First-principles data

DD-r²SCANH with spin-orbit coupling run on MgZnBe2Te4 (space group I-4) finished: calculated band gap = 2.96 eV
Meep, on r²SCAN with the gap of HSE06 run on Bi2SnS4 (space group R-3m) finished: wire-grid extinction ratio at 365 nm = 48.2 dB, wire-grid transmittance at 365 nm = 59 %
hybrid DFT (HSE06) run on cubic Sn19Ge4 (space group I-43m) finished: calculated band gap = 0.67 eV
r²SCAN+U run on tetragonal PtVO4 (space group I41md), temperature: 300 finished: share of the heat-carrying phonons' scattering that is by four-phonon collisions at 300 K by the Boltzmann equation in r2SCAN+U = 3.4 %, free path beyond which half of the heat is carried at 300 K by the Boltzmann equation in r2SCAN+U = 97.2 nm
hybrid DFT (HSE06) run on WTe2 (space group R-3m) finished: calculated band gap = 1.35 eV [measured: WTe2 (6-layer polytype, Pmn21): band gap = 0.03 eV (film, doped, 2 layers, 10 K, ARPES)]
HSE06 with independent particles, at 662 nm run on 2H-SnS2 (space group P-3m1), wavelength: 662 finished: refractive index at 662 nm, if that lies below the direct gap, on HSE06's bands = 2.76, birefringence at 662 nm, if that lies below the direct gap, on HSE06's bands = 0.070
Boltzmann equation in r²SCAN+rVV10 run on stannite Cu2CdSnS4 (space group I-42m), temperature: 300 finished: mean lattice thermal conductivity at 300 K by the Boltzmann equation in r2SCAN = 6.62 W/(m K), lattice thermal conductivity in its worst direction at 300 K by the Boltzmann equation in r2SCAN = 5.57 W/(m K), ratio of the best direction's lattice thermal conductivity to the worst's at 300 K by the Boltzmann equation in r2SCAN = 1.28, mean width of the phonons, as a share of their frequency, in r2SCAN with dispersion forces at 300 K = 1.8 %, share of the lattice thermal conductivity that is tunnelling between modes at 300 K by the Boltzmann equation in r2SCAN = 1.70 %
r²SCAN+rVV10 run on rhombohedral Be3Al9C3N7 (space group R3m), temperature: 300 finished: lattice thermal conductivity along c at 300 K by the Boltzmann equation in r2SCAN = 40.71 W/(m K)
r²SCAN+U run on MnTi2GeO6 (space group R3) finished: density = 4.53 g/cm³, energy above competing phases = 142 meV/atom
r²SCAN+rVV10 run on InGa3S4 (space group P63/mmc), (0001) surface finished: surface energy = 0.13 J/m²
the Boltzmann equation for a metal (on r²SCAN's electron-phonon coupling, with PBEsol's spin-orbit correction) run on trigonal ScSiTe (space group P-3m1), spin-orbit: if heavy finished: phonon-limited resistivity at 300 K in r2SCAN, with any correction for spin-orbit coupling = 43.64 μΩ cm, phonon-limited resistivity at 300 K along the best direction = 29.70 μΩ cm, ratio of the highest to the lowest resistivity by direction = 23.74, mean free path of electrons at 300 K in r2SCAN, with any correction for spin-orbit coupling = 9.4 nm, Drude lifetime of the electrons at 300 K in r2SCAN, with any correction for spin-orbit coupling = 12.7 fs, resistivity at 300 K of a square wire 8 nm wide in r2SCAN, with any correction for spin-orbit coupling = 48.7 μΩ cm
DFT (r2SCAN) run on Lu3PtAu2Sn3 (space group Imm2) finished: resistivity at 300 K = 22.1 μΩ cm